crystal  space group  case  theory  mean atomic volume [Å³ per atom]  lab value
Ge  -  -  r²SCAN  22.9  volume 22.64 Å³/atom (298 K, diffraction)
La2TiScO6  R-3  -  SevenNet-l3i5 (machine-learned potential)  13.0  -
Al4GaP5  Imm2  -  LDA  20.1  -
Ba2I2S  Ibam  -  GGA-PBE  45.9  -
CrN2Zr  P4/mmm  biaxial ε∥ = +2.25%, (001) plane  PET-OMat-S (machine-learned potential)  11.3  -
O2Sn  C2  -  LDA  24.8  O2Sn (P42/mnm): volume 11.92 Å³/atom (diffraction)
BiO4V  P4/nbm  biaxial ε∥ = -2%, (001) plane  MACE-MPA-0 (machine-learned potential)  12.8  unstrained BiO4V (Pbcn): volume 13.46 Å³/atom (diffraction)
BiAsSe2  P3m1  -  vdW-DF-cx  26.8  -
Fe2PAs  P-6m2  -  GGA-PBE  12.9  -
O4TiZr  Cmmm  biaxial ε∥ = +3.6%, (001) plane  LDA  11.9  -
HgO6Sn2Zn  R3  -  optB88-vdW  12.9  -
Al2Cu5Ni  R-3m  -  PET-OMat-S (machine-learned potential)  12.2  -
HfIn2MgO6  P-3m1  ε_[11-20] = +0.75%, uniaxial  GGA-PBEsol  12.6  -
In2SeTe  R3m  -  vdW-DF-C09  32.4  -
HfO4Ti  P21/m  -  GGA-PBEsol  10.6  -
cuprite-type Ag2O  -  ε_[110] = +1.5%, uniaxial  PET-MAD-S 1.6 (machine-learned potential)  18.0  unstrained Ag2O (Pn-3m): volume 17.50 Å³/atom (diffraction)
O2Zr  P42/nmc  -  SevenNet-0+D3(BJ) (machine-learned potential)  11.5  volume 11.13 Å³/atom (diffraction)
Ag5CuSn2  P21/m  +1.2% uniaxial strain along [001]  GGA-PBEsol  17.5  -
B2 PdTi  Pm-3m  -  optB88-vdW  16.0  volume 16.08 Å³/atom (diffraction)
HfO6Pb2Sn  P4mm  -  MACE-MPA-0 (machine-learned potential)  14.4  -
Ni2In3  P-3m1  at 16 GPa  GGA-PBE  16.3  Ni2In3 (P-3m1) at ambient pressure: volume 17.65 Å³/atom (diffraction)
Hf3N6Nb2Ti  C2/m  ε_[001] = +3%, uniaxial  PET-OMat-S (machine-learned potential)  11.3  -
Hf2N5Ti3  R-3m  ε_[0001] = +2.4%, uniaxial  GGA-PBEsol  10.2  -
N5Nb3Ti2  P-6m2  -  LDA  10.0  -